First-principles data

1. Mg₄LaZn₈ (space group C2/m), Li at the Mg position (Li_Mg), sublattice concentration 1/8: r²SCAN D(E) averaged from about 0.4 eV below to about 0.4 eV above EF 0.287 states/eV per atom
2. NaCdVO₄ (space group Cmcm), S at the O position (S_O) (2-fold site), sublattice concentration 1/16: r2SCAN+rVV10 (remark: doubtful: it includes the strain energy of another functional's geometry) substitution energy E_sub 2.44 eV
3. Sn₂Ge₃Si (space group Cm): PET-MAD-S 1.6 (machine-learned potential) bulk modulus B0 57 GPa
4. Hf₄GaSnN₂ (space group P-6m2), (11-20) slab, slab thickness = 8.0 Å: HSE06 computed band-gap energy 0.00 eV
5. Nb₃Mo₁₃ (space group Amm2), Re at the Mo position (Re_Mo) (site 6 of 7), sublattice concentration 1/26: OFR2 D(E) averaged from about 0.4 eV below to about 0.4 eV above EF 0.560 states/eV per atom
6. In₈Bi₃P₅ (space group C2): BLYP (remark: doubtful: it includes the strain energy of another functional's geometry) enthalpy of mixing ΔH_mix from the P42/mnm end members InBi and InP 73.73 meV per atom
7. PdGaAl (space group I4mm), Sn substituting for Ga, 1 in 9: MVS D(E) averaged from about 0.4 eV below to about 0.4 eV above EF 0.224 states/eV per atom
8. Nb2WSe2Te4 (space group P3m1): vdW-DF-cx D(E) averaged from about 0.4 eV below to about 0.4 eV above EF 0.633 states/eV per atom
9. ilmenite-type ZnSnO3 (space group R-3), (11-20) surface, 10.6 Å film: LDA computed minimum direct band gap 1.325 eV; vs expt.: bulk ZnSnO3 (R-3): band gap 3.7 eV (powder, optical absorption)
10. Hf2Ta3Si4 (space group P21/c), (010) surface, 10.2 Å film: r²SCAN computed band-gap energy 0.00 eV
11. Y₅ScAl₄ (space group P4/mmm): PET-MAD-S 1.6 (machine-learned potential) (remark: without LO-TO splitting) highest optical phonon frequency at Γ 238 cm-1
12. K₆H₄ClF (space group C2/m): vdW-DF3-opt1 atomic volume 22.1 Å3/atom
13. Y₂Ni₄CuP₃ (space group P-4m2), neutral Y antisite on the Cu site (Y_Cu), supercell of 40 atoms: GGA-PBEsol D(E) averaged from about 0.4 eV below to about 0.4 eV above EF 0.505 states/eV per atom
14. Mg₄PdPtH₈ (space group Cmmm): r²SCAN enthalpy of formation -0.29 eV atom⁻¹
15. W2Si (space group P-31m): GGA-PBEsol 589 nm reflectivity 51.43 %, RI at 589 nm 4.625, RI at 193 nm 1.458, extinction coefficient at 193 nm 2.461
16. Li₂UBr₆ (space group C2/m): PET-OMat-S (machine-learned potential) atomic volume 32.4 Å3/atom
17. TlMo₂O₂Cl₇ (space group P-1): TM (remark: doubtful) computed largest eigenvalue gap in the neighborhood of the Fermi level 0.965 eV
18. Nb₂Mo₃ (space group C2/m), (100) slab, slab thickness = 19.4 Å: r²SCAN average distance from each atom to its closest neighbor 2.673 angstrom, extent of the slab's atomic coordinates along the surface normal 17.93 angstrom, shortest interatomic distance 2.548 angstrom
19. TaIrRh (space group P6₃/mmc), (10-10) slab, slab thickness = 7.6 Å: r²SCAN surface energy 2.48 J m⁻²
20. HfNiP (space group P-6m2), Al at the Ni position (Al_Ni), sublattice concentration 1/12: MS1 (remark: doubtful: it includes the strain energy of another functional's geometry) substitution energy E_sub 1.95 eV
21. MnAu3 (space group P63/mmc), (0001) surface, 7.0 Å film: HSE06 (remark: not the ground state; doubtful) workfunction 4.67 eV
22. NiAl₅ (space group P-3m1), (10-10) slab, slab thickness = 9.8 Å: GGA-PBEsol surface energy 1.16 J m⁻²
23. BaLaRu2Ge2 (space group P4mm), Pt substituting for Ru, 1 in 8: r2SCAN+rVV10 substitution energy E_sub -0.77 eV
24. Na₂Li₂SrP₂ (space group R-3m), neutral Na antisite on the Li site (Na_Li), 49-atom host supercell, chemical potentials taken from the elemental phases: MACE-MPA-0+D3(BJ) (machine-learned potential) formation energy 0.78 eV
25. Y₂CuSe (space group Cmcm), (100) slab, slab thickness = 3.9 Å: r²SCAN workfunction 2.82 eV
26. GdPtSi (space group I4₁md), (110) slab, slab thickness = 4.3 Å: r²SCAN net magnetization 2.48 Bohr magnetons per atom
27. BaSrNCl (space group R3m), (11-20) slab, slab thickness = 3.9 Å: optB88-vdW E_vac − E_VBM 2.78 eV
28. CePdSb (space group P6₃/mmc), (11-20) slab, slab thickness = 6.8 Å: GGA-PBEsol net magnetization 0.33 Bohr magnetons per atom
29. ZrHf₂S₆ (space group P-31m): r2SCAN+D3(BJ) bulk modulus B0 39 GPa
30. Cd₃SSeTe (space group Imm2), (100) slab, slab thickness = 6.5 Å: WC E_vac − E_VBM 5.37 eV
31. Y₂NiZnO₆ (space group R-3): GGA-PBEsol atomic volume 10.6 Å3/atom
32. Ba₂CaReO₆ (space group I4/m), (100) slab, slab thickness = 5.9 Å: GGA-PBEsol workfunction 2.39 eV